Simulation summary

Calculations on Pb3Bi2S6 (space group Cmcm) with PBE+D3 yield an isotropic shear modulus of 16.2 GPa, an isotropic Young's modulus of 44.2 GPa, an isotropic Poisson's ratio of 0.363, an elastic constant C11 of 96.0 GPa, an elastic constant C12 of 41.9 GPa and an elastic constant C13 of 32.6 GPa. Calculations on niobium iron antimonide (NbFeSb) (space group F-43m, cubic) with LDA yield an isotropic shear modulus of 90.4 GPa, an isotropic Young's modulus of 235 GPa, an isotropic Poisson's ratio of 0.298, an elastic constant C11 of 358 GPa, an elastic constant C12 of 112 GPa and an elastic constant C13 of 112 GPa. Calculations on PrAlO3 (space group R-3c) with LDA yield an isotropic shear modulus of 118 GPa, an isotropic Young's modulus of 299 GPa, an isotropic Poisson's ratio of 0.268, an elastic constant C11 of 367 GPa, an elastic constant C12 of 157 GPa and an elastic constant C13 of 113 GPa. With HSE06+D3, we obtain for Cr2AlC MAX phase an isotropic shear modulus of 123 GPa, an isotropic Young's modulus of 278 GPa, an isotropic Poisson's ratio of 0.127, an elastic constant C11 of 278 GPa, an elastic constant C12 of 32.6 GPa and an elastic constant C13 of 46.5 GPa. Experiment gives it a shear modulus of 121 GPa (ceramic), a Young's modulus of 245 GPa (polycrystal, ultrasonic speeds of sound) and a Poisson's ratio of 0.2. With r²SCAN+rVV10, we obtain for bismuth gallium oxide (Bi2Ga4O9) (space group Pbam, orthorhombic) an isotropic shear modulus of 58.1 GPa, an isotropic Young's modulus of 148 GPa, an isotropic Poisson's ratio of 0.272, an elastic constant C11 of 145 GPa, an elastic constant C12 of 82.6 GPa and an elastic constant C13 of 64.5 GPa. Calculations on wolframite InTaO4 (space group P2/c) with PBE0 yield an isotropic shear modulus of 77.8 GPa, an isotropic Young's modulus of 206 GPa, an isotropic Poisson's ratio of 0.323, an elastic constant C11 of 279 GPa, an elastic constant C12 of 158 GPa and an elastic constant C13 of 160 GPa. With r²SCAN+D3, we obtain for layered LiCoO2 (space group R-3m) an isotropic shear modulus of 108 GPa, an isotropic Young's modulus of 266 GPa, an isotropic Poisson's ratio of 0.238, an elastic constant C11 of 410 GPa, an elastic constant C12 of 111 GPa and an elastic constant C13 of 72.5 GPa. In the lab, it shows a shear modulus of 80 GPa (pulse-echo ultrasound), a Young's modulus of 198 GPa (pulse-echo ultrasound) and a Poisson's ratio of 0.24 (pulse-echo ultrasound). Calculations on CsCl-type YMg with rVV10 yield an isotropic shear modulus of 21.4 GPa, an isotropic Young's modulus of 54.9 GPa, an isotropic Poisson's ratio of 0.285, an elastic constant C11 of 53.6 GPa, an elastic constant C12 of 36.9 GPa and an elastic constant C13 of 36.9 GPa. Measurements on it find a shear modulus of 26.8 GPa (Voigt average from measured stiffnesses), a C11 of 53.3 GPa and a C12 of 36.4 GPa. Calculations on Ca(OH)2 (space group P-3m1) with B3LYP yield an isotropic shear modulus of 16.7 GPa, an isotropic Young's modulus of 40.9 GPa, an isotropic Poisson's ratio of 0.223, an elastic constant C11 of 99.2 GPa, an elastic constant C12 of 29.4 GPa and an elastic constant C13 of 3.5 GPa. In the lab, Ca(OH)2 (P-3m1) shows a shear modulus of 21.2 GPa (single crystal, Brillouin scattering), a Young's modulus of 51.4 GPa (single crystal, Brillouin scattering), a Poisson's ratio of 0.305, a C11 of 102 GPa (single crystal, Brillouin scattering), a C12 of 32 GPa (portlandite, single crystal, Brillouin spectroscopy) and a C13 of 8.9 GPa (single crystal, Brillouin scattering). Calculations on Y-124 (Ba2YCu4O8) with vdW-DF2 yield an isotropic shear modulus of 32.1 GPa, an isotropic Young's modulus of 86.4 GPa, an isotropic Poisson's ratio of 0.344, an elastic constant C11 of 203 GPa, an elastic constant C12 of 65.0 GPa and an elastic constant C13 of 94.2 GPa. Calculations on eskolaite (Cr2O3) with BLYP yield an isotropic shear modulus of 101 GPa, an isotropic Young's modulus of 259 GPa, an isotropic Poisson's ratio of 0.280, an elastic constant C11 of 307 GPa, an elastic constant C12 of 119 GPa and an elastic constant C13 of 152 GPa. Experiment gives it a shear modulus of 129 GPa, a Young's modulus of 276 GPa (probably elevated), a Poisson's ratio of 0.266 (isotropic average of measured elastic constants), a C11 of 374 GPa (eskolaite, 298 K), a C12 of 148 GPa (single crystal) and a C13 of 175 GPa (single crystal). Calculations on chalcopyrite CuGaS2 with PBE+D3 yield an isotropic shear modulus of 36.4 GPa, an isotropic Young's modulus of 95.6 GPa, an isotropic Poisson's ratio of 0.311, an elastic constant C11 of 114 GPa, an elastic constant C12 of 69.2 GPa and an elastic constant C13 of 70.0 GPa.